DFT results

DD-r²SCANH predicts that YGaF6 in Fm-3m, no. 225 ((001) plane strained biaxially by -1%) has a computed energy band gap of 13.18 eV.
r²SCAN gives In4As3P in Pm-3m a computed energy band gap of 0.00 eV.
GGA-PBEsol gives BaMgPd2Zn2 in P-3m1, no. 164 ((11-20) plane strained biaxially by -0.5%) a computed energy band gap of 0.00 eV.
r²SCAN+SOC predicts that CoPdCu2N in P4/mmm (-4.5% biaxial strain in the (001) plane) has a computed energy band gap of 0.00 eV.
HSE predicts that TiFeNiAl in F-43m, no. 216 ((001) plane strained biaxially by +3%) (remark: doubtful) has a computed energy band gap of 0.00 eV.
DSH predicts that ordered Mg0.75Zn0.25Se in I-42m, no. 121 has a computed energy band gap of 4.06 eV.
AK13 predicts that K2TlVSe4 in I-42m, no. 121 (-1% axial strain in the [001] direction) has a computed energy band gap of 1.85 eV.
HSE06+D3(BJ) gives Ga2Se2S in Cm, no. 8 a computed energy band gap of 1.90 eV.
HSE predicts that In2GaAlSb4 in Pm, no. 6 has a computed energy band gap of 0.44 eV.
r²SCAN predicts that CdInAsS in R3m, no. 160 has a computed energy band gap of 0.52 eV.
r²SCAN+D3(BJ) gives Sn2SSeTe2 in Pm, no. 6 a computed energy band gap of 0.00 eV.
HSE predicts that Ta2WSiC4 in P3m1 has a computed energy band gap of 0.00 eV.
DD-PBE0 gives Li2Ca2BrCl5 in P1, no. 1 a computed energy band gap of 8.21 eV.
DSH gives WZ InP a computed energy band gap of 1.42 eV. Experimentally, InP (P63mc) has a band gap of 1.42 eV (nanostructure, 300 K, photoluminescence).
DD-RSH-CAM gives PtGeS2Se in C2/m a computed energy band gap of 1.87 eV.
HSE predicts that Mo2Ta2C3 in C2/m has a computed energy band gap of 0.00 eV.
revPBE0 predicts that HgCd3Se2Te2 in Cmm2, no. 35 has a computed energy band gap of 1.64 eV.
HSE predicts that delafossite LaCuO2 in R-3m, no. 166 has a computed energy band gap of 3.83 eV.
HISS gives rock-salt InN a computed energy band gap of 2.02 eV. Measurements on InN (wurtzite, P63mc) find a band gap of 0.69 eV (0 K).
DFT-LDA predicts that InAl4As4Sb in I-4m2 has a computed energy band gap of 0.99 eV.
TM gives NaDyS2 in R-3m, no. 166 a computed energy band gap of 0.00 eV.
DFT-LDA gives HfZr2MoN4 in P-6m2, no. 187 a computed energy band gap of 0.00 eV.
BEEF-vdW gives CoAl3 in Cmcm, no. 63 (at the lattice parameters of AgAl3) a computed energy band gap of 0.00 eV.
DFT-LDA gives NiAs-type BaO in P63/mmc a computed energy band gap of 2.41 eV. As measured, BaO (Fm-3m) has a band gap of 4.2 eV (single crystal).